DFT results

Compound	Symmetry	Method	Remark	Average volume per atom [Å³/atom]	observed
monoclinic SnBa2P2	P21/c, monoclinic	DFT (PBEsol)	-	31	-
SrRh2SiAs	I4mm	r2SCAN+D3(BJ)	-	18	-
monoclinic Ir2SbAsTe2	P21, monoclinic	DFT (PBEsol)	-	21	-
Ba2Au3	Cmcm	DFT (PBEsol)	-	29	-
hexagonal Al3Zn2NiY3	P-62m, hexagonal	SevenNet-0 (machine-learned potential)	-	20	-
orthorhombic ordered Sn0.5Si2Ge1.5C	Imm2, orthorhombic	r2SCAN+D3(BJ)	-	17	-
cubic CuMo3	Pm-3n, cubic	DFT (PBEsol)	-	14	-
orthorhombic BiNbZr	Fmmm, orthorhombic	PET-OMat-S (machine-learned potential)	-	23	-
tetragonal Ni2RhRu	I-4m2, tetragonal	PET-OMat-S (machine-learned potential)	-	12	-
rhombohedral Ga2ZnPdSc4	R-3m, rhombohedral	r2SCAN+D3(BJ)-ATM	-	18	-
orthorhombic BiSc8SbTe6	Immm, orthorhombic	DFT (PBEsol)	-	25	-
LiMgCl2Br	P21/m	r2SCAN meta-GGA	-	23	-
InAl2GaP2Sb2	P1	PET-OMAD-S (machine-learned potential)	-	25	-
tetragonal PdMg2	I4/mcm, tetragonal	DFT (PBEsol)	-	19	-
orthorhombic PbSnTi6	Amm2, orthorhombic	r2SCAN meta-GGA	-	18	-
SrSn4	Cmcm	PET-MAD-S 1.6 (machine-learned potential)	-	29	volume 28.32 Å³/atom (293 K, diffraction)
MoCrAs4	Cm	r2SCAN+rVV10	-	16	-
Ti3Co2	P4/mmm	r2SCAN meta-GGA	-	14	-
monoclinic InAgKCl6	C2, monoclinic	DFT (PBEsol)	-	29	-
tetragonal Ni2MgP2	I4/mmm, tetragonal	DFT (PBEsol)	-	13	-
monoclinic HgTi2Br4	C2/m, monoclinic	PET-OMat-S (machine-learned potential)	doubtful: it relaxed to a cell whose proportions differ from the given one's by over 8%	34	-
tetragonal Mo4Sc3	I4/mmm, tetragonal	MACE-MPA-0 (machine-learned potential)	-	18	-
orthorhombic Ag8V5Ti	Amm2, orthorhombic	r2SCAN meta-GGA	doubtful	17	-
hexagonal Sn2Al3RhLa3	P-62m, hexagonal	SevenNet-0 (machine-learned potential)	-	25	-
Rb3KSn2I12	P1	r2SCAN meta-GGA	-	44	-
Ta5W4Cu	P4/mmm	PET-MAD-S 1.6 (machine-learned potential)	-	16	-
monoclinic PbAgNaSe2	P2/c, monoclinic	DFT (PBEsol)	-	27	-
rhombohedral La8Sb5S3	R-3m, rhombohedral	DFT (PBEsol)	-	30	-
orthorhombic BiSc2SbO8	Cmmm, orthorhombic	SevenNet-0 (machine-learned potential)	-	13	-
In5N3As2	R-3m	DFT (PBEsol)	-	16	-
rhombohedral Pb2O3	R-3, rhombohedral	PET-OMAD-S (machine-learned potential)	-	16	Pb2O3 (P21/c): volume 15.28 Å³/atom (diffraction)
triclinic ordered CuAlTe0.75Se0.25S	P1, triclinic	DFT (PBEsol)	-	22	-